HfZrO4 (Pmn21) (-3% uniaxial strain along [100]) was studied in r2SCAN, where its V/N equals 9.9 A^3/atom.
Within PBEsol, monoclinic BaBiO3 (C2/m) (+1% biaxial strain in the (001) plane) is found to have a V/N of 16.5 A^3/atom. As measured, unstrained BaBiO3 (C2/m) has a volume of 16.42 Å³/atom (diffraction).
Ta7Pt (I4/mmm) was studied in MACE-MPA-0 (machine-learned potential), where its VRH shear modulus G equals 64.33 GPa, its Young's modulus E in the Hill approximation equals 177.3 GPa, its elastic constant C11 equals 342.4 GPa, its elastic constant C12 equals 183.9 GPa, its elastic constant C13 equals 209.4 GPa and its elastic constant C33 equals 290.8 GPa.
Within HSE06, MoTiSi2 (C2/m, #12) (remark: doubtful: it includes the strain energy of another functional's geometry) is found to have a heat of formation of -0.32 eV per atom.
Within HSE06, CrLi2OF5 (Cm, #8) (fixed Li2MoOF5 cell) is found to have a highest spin moment of any atom of 1.043 μ_B.
Within PBEsol, chalcopyrite ZnSiAs2 (I-42d) (at 2 GPa) is found to have a calculated E_gap of 0.98 eV. When ZnSiAs2 (chalcopyrite, I-42d) at ambient pressure is measured, the band gap is 1.7 eV (300 K, direct).
Sb4Se3Te3 (Cm, #8) was studied in HLE17, where its calculated lowest direct band-gap energy E_dir equals 0.419 eV.
BeHgGeTe4 (I-4) was studied in SevenNet-0 (machine-learned potential), where its heat of formation equals -0.19 eV per atom.
RuC2 (Immm) was studied in LDA (remark: doubtful: it includes the strain energy of another functional's geometry), where its heat of formation equals 0.94 eV per atom.
Au2Nb2Ta3Hf (I4mm, #107) was studied in r2SCAN, where its heat of formation equals -0.12 eV per atom.
Within r2SCAN, Al2GaScN4 (Pmm2, #25) (+3% isotropic strain within the (001) plane) is found to have an a-axis lattice constant of 3.293 Å, a cell parameter along the b axis of 6.602 Å, a unit-cell parameter c of 4.357 Å, a density of 3.938 g/cm³, an average nearest-neighbor distance ⟨dNN⟩ of 1.948 Å and a d_min(Al–first shell) of 1.923 Å.
Within r2SCAN, SnIrHf (F-43m, #216) (remark: without LO-TO splitting) is found to have a top zone-centre optical mode of 157 1/cm.